Calculated properties

Experimentally, Pb2CrO5 (C2/m) has a volume of 16.09 Å³/atom (diffraction). We ran r²SCAN+rVV10 on monoclinic Pb$_{2}$CrO$_{5}$ [C2/m] and found that its V/N is 15.7 Å3/atom.

We ran r²SCAN+rVV10 on monoclinic CoSn$_{17}$Se$_{35}$Br [Cm] and found that its theoretical density is 5.80 g/cm3, its formation energy ΔE$_{cp}$ relative to the most competing phases is 8 meV atom⁻¹ and its cohesion energy is 3.40 eV per atom.

When the (111) face of orthorhombic LiIrB [Fddd] is calculated with DFT (PBE), the surface formation energy is 1.65 J m⁻².

When tetragonal CdP$_{2}$O$_{6}$ [I$\bar{4}$] (gap: HSE06, wavelength: 589, thickness: 500) is calculated with r2SCAN meta-GGA, the theoretical Kane energy at the minimum direct band gap is 0.14 eV.

When Pb2CdF6 [P-3m1] is calculated with r2SCAN meta-GGA, the theoretical E$_{g}$^dir is 4.50 eV.

When rhombohedral Ca$_{3}$Mg$_{2}$Sb$_{2}$Te$_{2}$ [R$\bar{3}$m] is calculated with HSE06 hybrid DFT, the theoretical E$_{g}$^dir is 2.51 eV.

When the (001) face of tetragonal Hf$_{2}$SiAs$_{3}$ [P$\bar{4}$m2] is calculated with learned potential, on a structure that it relaxed and DFT didn't, the H adsorption energy from a machine-learned potential (structure relaxed with the same potential) is -0.38 eV, the OH adsorption energy from relaxation with a machine-learned potential is 0.21 eV and the difference in adsorption energies (H minus OH) from geometry optimisation with a machine-learned force field is -0.59 eV.

We ran r²SCAN+rVV10 on the (112) surface of TiAl3-type Pd3In [I4/mmm] and found that its surface formation energy is 1.60 J m⁻².

We ran r2SCAN meta-GGA on rhombohedral Li$_{2}$Mg$_{3}$S$_{4}$ [R$\bar{3}$m] and found that its theoretical E$_{gap}$ is 3.93 eV.

When Te2Br (Pnma) is measured, the density is 5.8 g/cm³ (single crystal, X-ray density, X-ray diffraction). When Te2Br [P4/nmm] is calculated with r²SCAN+rVV10, the theoretical density is 5.43 g/cm3, the formation energy ΔE$_{cp}$ relative to the most competing phases is 76 meV atom⁻¹, the cohesion energy is 2.27 eV per atom and the total density of states (TDOS) at E$_{F}$ is 0.26 per eV per atom.

We ran HSE06 with PBEsol spin-orbit and vibrational shifts on lithium-doped CuScO$_{2}$ with a dopant concentration of 10^20.7 cm⁻³, grown at 1100 °C with anion and copper shares of 1 and 1 respectively and found that its acceptor ionization energy E$_{A}$ is 0.256 eV.

We ran r2SCAN meta-GGA on Ca2Pt3O8 [R-3m] and found that its formation enthalpy is -1.54 eV per atom.

We ran r²SCAN+rVV10 on KHgSbS3 [C2/c] and found that its magnetic moment per atom is 0.00 μB/atom.

When helium in an interstitial position in tetragonal TiPt$_{2}$Al$_{7}$ [I4/mmm] is calculated with r2SCAN meta-GGA, the binding energy of a single interstitial He atom is -1.36 eV, the volume change on inserting one He atom is 3.7 Å3 and the ΔM$_{tot}$ of the cell on adding one He atom is 0.00 μB.

We ran DFT (PBE) on PaRu [Cmcm] and found that its V/N is 20.8 Å3/atom.

We ran r²SCAN, of the electrons alone on BaLa2ZnO5 [I4/mcm] and found that its real part of the refractive index is 2.112 and its double refraction is 0.027.

When rhombohedral Mg$_{2}$HfB$_{4}$ [R$\bar{3}$m] is calculated with r2SCAN meta-GGA, the theoretical density is 5.56 g/cm3, the cohesion energy is 5.44 eV per atom and the total density of states (TDOS) at E$_{F}$ is 0.137 per eV per atom.

When monoclinic Y$_{2}$HfTe$_{5}$ [C2/m] is calculated with HSE06 hybrid DFT, the theoretical E$_{gap}$ is 0.77 eV.

We ran HSE06 hybrid DFT on GaRuCl5 [C2/c] and found that its theoretical E$_{gap}$ is 2.39 eV.

We ran r2SCAN meta-GGA on cubic PdIn$_{2}$ [Fm$\bar{3}$m] and found that its formation enthalpy is -0.48 eV per atom.

When the (001) face of monoclinic HfS$_{3}$ [P2$_{1}$/m] is calculated with r²SCAN+rVV10, the ionization potential (IP) is 6.24 eV.

When 1e15 cm⁻³ doped Al$_{2}$AsSb of thickness 0.96 µm is calculated with golden-rule ionisation rates on PBE orbitals with energies matched to HSE06, the ionization threshold energy for electrons is 3.05 eV.

We ran DFT (PBE) on the (001) face of tetragonal CaCo$_{2}$Ge$_{2}$ [I4/mmm] (no spin) and found that its surface formation energy is 1.06 J m⁻².

When hexagonal HfRuGe [P$\bar{6}$2m] is calculated with r2SCAN meta-GGA, the magnetic moment per atom is 0.00 μB/atom.

When orthorhombic Sr$_{2}$Ta$_{2}$O$_{7}$ [Imma] is calculated with r2SCAN meta-GGA, the formation enthalpy is -3.31 eV per atom.

When SnF4 [Fdd2] is calculated with r²SCAN+rVV10, the magnetic moment per atom is 0.00 μB/atom.

When cubic Co$_{3}$CuAl$_{4}$ [Im$\bar{3}$m] is calculated with r2SCAN meta-GGA, the theoretical density is 6.14 g/cm3, the formation energy ΔE$_{cp}$ relative to the most competing phases is 25 meV atom⁻¹, the cohesion energy is 4.50 eV per atom and the total density of states (TDOS) at E$_{F}$ is 0.33 per eV per atom.

When zinc-doped GaAs with a dopant concentration of 10^15.5 cm⁻³, grown at 600 °C and anion share 0.7 is calculated with VASP (PBEsol with hybrid band edges), the log10 of the p-type carrier density in 1/cm³ is 15.50, the log10 of the compensating charge density in e/cm³ is 13.37, the log10 of the solubility limit in cm⁻³ is 19.73 and the dopant supersaturation is -1.43 eV.

We ran r²SCAN+rVV10 on monoclinic Rb$_{2}$AgSbCl$_{6}$ [P2$_{1}$/c] and found that its theoretical density is 3.56 g/cm3, its formation energy ΔE$_{cp}$ relative to the most competing phases is 3 meV atom⁻¹ and its cohesion energy is 3.08 eV per atom.

When trigonal ZnTiN$_{2}$ [P3m1] is calculated with HSE06+D3, the V/N is 10.2 Å3/atom.

We ran r²SCAN+rVV10 on Y2CuO2Cl3 [P21/m] and found that its formation enthalpy is -2.72 eV per atom.

We ran HSE06 hybrid DFT on orthorhombic LiSb$_{3}$O$_{8}$ [Cmmm] and found that its theoretical E$_{gap}$ is 2.78 eV.